| compound | symmetry | case | functional | remark | result | expt. |
|---|---|---|---|---|---|---|
| half-Heusler ZrPtSn | - | - | r2SCAN+rVV10 | - | density 10.47 g/cm³; energy above competing phases -252 meV/atom; cohesive energy 6.34 eV/atom | - |
| tetragonal LaPd5Al2(001) surface | I4/mmm | - | RPBE | - | adsorption energy of H by RPBE -0.59 eV | - |
| orthorhombic KMgBi | Pnma | - | DFT-r2SCAN | - | shear modulus 18 GPa; Young's modulus 44 GPa | - |
| PbCdBr4 | I41/a | anion: Br | r2SCAN+rVV10 | - | energy of hydrolysis to HBr 0.64 eV per H₂O | - |
| cubic Mn2In2O7 | Fd-3m | - | DFT-r2SCAN | - | formation energy -1.95 eV per atom | - |
| KVO3 | Cm | - | DFT-r2SCAN | - | volume 13.4 Å³ per atom | KVO3 (Pbcm): volume 15.87 Å³/atom (diffraction) |
| monoclinic W2Re3O2N8H5 | Cm | - | r2SCAN+rVV10 | - | shear modulus 61 GPa; Young's modulus 161 GPa | - |
| RePd2 | P-3m1 | - | r2SCAN+rVV10 | - | net magnetic moment 0.00 μB per atom | - |
| orthorhombic Mg4InPTe4 | Imm2 | carriers: holes | HSE06 with spin-orbit coupling where it matters, averaged at 300 K, over all directions | - | mean hole mass in HSE06 0.76 mₑ | - |
| monoclinic CoRuP2(11-1) surface | P21 | spin polarisation off | DFT-r2SCAN | - | surface energy 1.69 J/m² | - |
| rhombohedral Mg8Zn3O11 | R-3m | - | DFT-HSE06 | - | volume 9.4 Å³ per atom | - |
| cubic BaSnO3 | Pm-3m | - | B3LYP | - | theoretical band gap 2.38 eV | band gap 2.95 eV (cubic perovskite, single crystal, optical transmission) |
| rhombohedral KAsTe | R-3m | - | DFT-r2SCAN | - | net magnetic moment 0.00 μB per atom | - |
| Ta2NbCo3Si3 | Imm2 | (101) surface, no spin | DFT-r2SCAN | may be polar | surface energy 2.69 J/m² | - |
| cubic Sc4Ru7As6 | Im-3m | helium interstitial defect | DFT-r2SCAN | - | change of the cell's net moment with one He atom added -0.01 μB | - |
| rhombohedral Zr5Al6C9 | R-3m | - | DFT-r2SCAN | - | shear modulus 164 GPa; Young's modulus 388 GPa | - |